When tetragonal MoZr2VN4 in P4mm is calculated with MACE-MPA-0 (machine-learned potential), the mean atomic volume is 11.2 Å^3/atom.
When tetragonal KInClBr in P4mm is calculated with vdW-DF-cx, the mean atomic volume is 28.7 Å^3/atom.
When trigonal In2GaN2Sb in P3m1 is calculated with LDA, the mean atomic volume is 18.2 Å^3/atom.
When tetragonal CSiO4 in I4_1md (uniaxial strain ∥ [110]: +1.2%) is calculated with PBEsol, the mean atomic volume is 9.5 Å^3/atom.
When rhombohedral ordered Sc0.5Ga0.5N in R-3m is calculated with PBE, the mean atomic volume is 10.6 Å^3/atom.
We ran PET-OMat-S (machine-learned potential) on rhombohedral SrAg4PSb in R3m and found that its mean atomic volume is 22.1 Å^3/atom.
When Eu2CrMnBi4 in Imm2 is calculated with PBE, the mean atomic volume is 28.1 Å^3/atom.
We ran rev-vdW-DF2 on ruthenium metal (Ru) ((0001) biaxial strain, ε = +1.5%) and found that its mean atomic volume is 14.0 Å^3/atom. Experimentally, unstrained Ru (P63/mmc) has a volume of 13.55 Å³/atom (diffraction).
We ran PBE on orthorhombic Cu2FBr in Pmmn and found that its mean atomic volume is 15.7 Å^3/atom.
When orthorhombic InGaSTe in Fmmm (P = 4 GPa) is calculated with LDA (remark: doubtful: the k-mesh, or the interpolation on it, may be too coarse), the mean atomic volume is 22.4 Å^3/atom.
When cubic cesium thallium trichloride (CsTlCl3) in Pm-3m is calculated with SevenNet-0 (machine-learned potential), the mean atomic volume is 34.9 Å^3/atom.
We ran PBEsol on monoclinic ordered Ga0.25Al0.75N in Cm and found that its mean atomic volume is 10.7 Å^3/atom.
When PbSb2O6 in P-31m (+1.6% biaxial strain in the (10-10) plane) is calculated with r2SCAN+rVV10+SOC, the mean atomic volume is 14.8 Å^3/atom. Experimentally, unstrained PbSb2O6 (P-31m) has a volume of 14.49 Å³/atom (diffraction).
We ran PET-OMat-S (machine-learned potential) on Zn2SSe in R-3m and found that its mean atomic volume is 18.0 Å^3/atom.
We ran PBEsol on tetragonal Sr2TiRuO6 in I4/m (uniaxial strain ∥ [001]: +3%) and found that its mean atomic volume is 12.0 Å^3/atom.
When rhombohedral perovskite mercury titanate in R-3c (uniaxial strain ∥ [1-100]: -2%) is calculated with PET-MAD-S 1.6 (machine-learned potential), the mean atomic volume is 11.4 Å^3/atom.